First-principles data

r²SCAN predicts that SrGaTaO<sub>5</sub> in C2/c has an E<sub>form</sub> of -2.95 eV atom⁻¹.

PBEsol predicts that NaMg<sub>2</sub>AlS<sub>4</sub> in I-42m (remark: without LO-TO splitting) has a highest Γ-point phonon frequency of 438 cm-1.

HSE06 gives SrZnO2 in Cmcm a theoretical lowest direct bandgap of 3.722 eV. Measurements on SrZnO2 (Pnma) find a band gap of 3.95 eV (nanostructure, optical absorption edge).

PBEsol predicts that NbW<sub>3</sub> in P4<sub>2</sub>/mmc (remark: without LO-TO splitting) has a highest Γ-point phonon frequency of 291 cm-1.

HSE06 gives NaCl-type gallium telluride (-2% uniaxial deformation along [111]) a theoretical bandgap energy of 0.00 eV. In experiments on unstrained GaTe (C2/m), the band gap is 1.67 eV (optical absorption and photoluminescence).

LDA gives Sr<sub>6</sub>S<sub>5</sub>Se in C2/m (remark: doubtful: it includes the strain energy of another functional's geometry) an E<sub>form</sub> of -2.27 eV atom⁻¹.

PBEsol gives CsBeBrCl<sub>2</sub> in Cc (+2.4% uniaxial deformation along [100]) a volume per atom of 31.6 A^3/atom.

PET-MAD-S 1.6 (machine-learned potential) gives MgCd2ZnO4 in P3m1 a softest optical mode frequency at q = 0 (negative if unstable) of 37.85 cm-1, a Tr(κ<sub>L</sub>)/3 at 300 K of 10.04 W/m-K, an in-plane (⊥ c) lattice thermal conductivity at 300 K of 12.38 W/m-K, a c-axis κ<sub>lat</sub> at 300 K of 5.357 W/m-K and an orientation-averaged phonon thermal conductivity at 300 K for isotopically pure material of 10.45 W/m-K.

HSE06 gives Ga<sub>4</sub>AsSb<sub>3</sub> in P-4m2 a theoretical lowest direct bandgap of 0.696 eV. Experimentally, GaAs0.25Sb0.75 (alloy, F-43m) has a band gap of 0.68 eV (polycrystal, 300 K, optical).

r²SCAN gives CuAu-ordered GaAlN<sub>2</sub> (shear strain of +1.12% between the [100] and [001] directions) a nearest-neighbor distance averaged over all atoms of 1.903 Å, a shortest Ga–X distance (X in the first shell) of 1.947 Å and a d<sub>max</sub> from Ga to its first coordination shell of 1.956 Å.

HSE06 predicts that Sn<sub>3</sub>PbSi<sub>2</sub> in Imm2 has a volume per atom of 30.5 A^3/atom.

r²SCAN gives SnSiO4 in Cmmm (+2% biaxial strain in the (010) plane) a volume per atom of 10.2 A^3/atom.